Simulation summary

At the DFT (LDA) level, hcp Co in P6₃/mmc (ε = +2% along [0001], all other strain components zero) shows a net moment of 1.5 μB per atom. When unstrained Co (hcp, P63/mmc) is measured, the saturation moment per atom is 1.71 μB.

According to LDA (VWN), perovskite RbFeF₃ (remark: not the ground state) has a net moment of 0.0 μB per atom. When RbFeF3 (phase not stated) is measured, the saturation moment per atom is 0.103 μB (1.46 K, weak spontaneous moment).

According to DFT-PBEsol, Mn1 Ni1 Pd1 Pt1 in Pmmm (+1.8% shear, axes [001] and [100]) has a net moment of 1.1 μB per atom.

According to DFT (LDA), Se5 Ta1 V1 in Pmma has a net moment of 0.1 μB per atom.

According to DFT-PBEsol, Cr5 Te8 in P3̄m1 (pressure: 2 GPa) has a net moment of 1.1 μB per atom. When CrTe1.6 (alloy, C2/m) at ambient pressure is measured, the saturation moment per atom is 0.9231 μB (saturation magnetization).

According to DFT-PBEsol, Ba2 F2 Fe2 O1 S2 in I4/mmm (remark: doubtful) has a net moment of 0.8 μB per atom.

At the DFT-PBE level, O4 Ti1 V1 in Cmmm (biaxial ε_∥ = -0.8%, (100) plane) shows a net moment of 0.2 μB per atom.

At the DFT-PBE level, Bi1 Fe2 O6 Ti1 in R3 shows a net moment of 0.0 μB per atom.